Calculated properties

compound	space group	case	theory	mean atomic volume [Å³ per atom]	experimental value
NbPd3Au5	Imm2, #44	-	DFT (PBEsol)	16.1	-
Hf6NiGa2	P-62m, #189	ε_[0001] = -0.5%, uniaxial	DFT (PBEsol)	18.6	-
UFe2Ge2	I4/mmm, #139	-	BEEF-vdW	16.0	-
MgLaAgSi2	I-4m2	-	r2SCAN meta-GGA	20.4	-
Zn2PtO4	Imma, #74	Imma-type order, 46% pairs of dissimilar atoms	r2SCAN meta-GGA	11.4	-
MoB4	Immm	-	PET-OMat-S (machine-learned potential)	8.6	-
Sc4TiCd5	P4/mmm	-0.5% biaxial strain in the (110) plane	PET-OMat-S (machine-learned potential)	21.4	-
rhombohedral Ba2BiTaO6	-	at 6 GPa	HSE06 hybrid DFT	15.1	-
S	C2/c, #15	at 8 GPa	r²SCAN+D3(BJ)	19.1	S (Fddd) at ambient pressure: volume = 26.15 Å³/atom (293 K, diffraction)
RhNi3Pd2	P4/mmm, #123	-	MACE-MPA-0 (machine-learned potential)	13.1	-
Zr6MnSn2	P-62m, #189	at 4 GPa	PET-OMat-S (machine-learned potential)	20.8	-
Rb6O2ClBr	Cmmm, #65	-	MACE-MPA-0 (machine-learned potential)	33.3	-
In7AlSb8	Amm2, #38	ε_[010] = -3%, uniaxial	r2SCAN meta-GGA	33.9	-
CuAs2O6	P-1, #2	-	HSE06+D3	14.1	-
C2Cl2FNS	P2_12_12_1, #19	biaxially strained by +2.4% in the (001) plane	rVV10	19.7	unstrained C2Cl2FNS (P212121): volume = 20.56 Å³/atom (193 K, diffraction)
RuCuAl4	P4/mmm, #123	-	DFT-LDA	15.8	-